DFT results

NiSi (Pmmn), uniaxially strained by -2.4% along [010]
functional: DFT (PBEsol)
min. optical phonon freq. at Γ (imag. as negative): 186.8 cm-1

zinc blende HgSe, (111) plane strained biaxially by -2.4%
functional: PBEsol+D3(BJ)-ATM
average volume per atom: 27.4 Å³/atom
observed: unstrained HgSe (F-43m): volume = 28.15 Å³/atom (diffraction)

Ti (Fm-3m)
functional: DFT (PBE)
N(E) within ~0.2 eV of E_F: 1.637 states/eV per atom
mean Fermi velocity ⟨v_F⟩: 3.567 10⁵ m/s

PtNi₃Si₄ (R3), (0001) plane strained biaxially by -4.5%
functional: DFT (PBE)
cell parameter a: 6.265 Å
lattice constant c: 8.537 Å
ρ_calc: 8.300 g cm⁻³
mean nearest-neighbour distance: 2.383 Å
minimum distance from Pt to its nearest neighbors: 2.440 Å
maximum first-shell Pt–neighbour separation r_max: 2.908 Å

Nb₆InPb (Pm-3), biaxially strained by +3% in the (001) plane, cell otherwise fixed
functional: DFT (PBEsol)
N(E) within ~0.2 eV of E_F: 1.473 states/eV per atom
strain energy: 32.92 meV per atom
mean biaxial stress (tension positive): 9.261 GPa

rutile (TiO₂), [110]–[001] shear strain: +1.8%
functional: vdW-DF
remark: doubtful
CBM effective mass: 0.94 m₀
observed: unstrained TiO2 (anatase, I41/amd): electron mass = 1 m_e (smallest effective mass, slightly oxygen-deficient)

Ni₄CuAl₅ (P4/m)
functional: SevenNet-0 (machine-learned potential)
average volume per atom: 12.3 Å³/atom

InGa₃Al₂N₆ (R3), (0001) plane strained biaxially by +1.5%
functional: DFT-LDA
theoretical smallest direct gap: 1.822 eV

EuIrGe₃ (I4mm)
functional: DFT (PBEsol)
net magnetization: 1.34 μ_B/atom
observed: saturation moment per atom = 1.4 μB (single crystal, in a saturating field, high-field magnetization)

NbMo (Pm-3m)
functional: AM05
remark: doubtful: it includes the strain energy of another functional's geometry
E − E(P2/m): -58.63 meV per atom

IrRuCl₆, 2D form, uniaxially strained by +2% along a shortest lattice vector
functional: DFT (PBE)
net magnetization: 0.12 μ_B/atom

Ba₂ZrTiO₆ (Pmm2), (001) plane strained biaxially by +1%
functional: DFT-LDA
strain energy: 2.758 meV per atom
mean biaxial stress (tension positive): 3.519 GPa

rock-salt ZrS (Fm-3m)
functional: DFT (PBEsol)
N(E) within ~0.2 eV of E_F: 0.713 states/eV per atom
mean Fermi velocity ⟨v_F⟩: 7.717 10⁵ m/s

MnZn₅O₆ (P3m1), uniaxially strained by -1.5% along [11-20]
functional: DFT (PBE)
average volume per atom: 12.6 Å³/atom

La₃Ru₄Fe₄B₆ (Fmm2), [010]–[100] shear strain: +3%
functional: PET-OMat-S (machine-learned potential)
strain energy: 2.108 meV per atom
shear component of the stress tensor: 1.709 GPa

VMoS₂Se₂ (P3m1), (0001) plane strained biaxially by +1.5%
functional: PBE+D3(BJ)
average volume per atom: 18.5 Å³/atom